First-principles data

HSE06 hybrid DFT run on Cu2ZnSnS4 [Pmn21], at 4 GPa finished: V/N = 19.2 Å³ per atom [experimental value: Cu2ZnSnS4 (I-4) at ambient pressure: volume = 20.02 Å³/atom (293 K, diffraction)]
DFT (PBEsol) run on FeAu [R3̄m], ↑↓↑↓ spin stacking of (112̄0) planes finished: crystallographic density D_x = 14.39 g/cm^3, average nearest-neighbor distance = 2.690 angstrom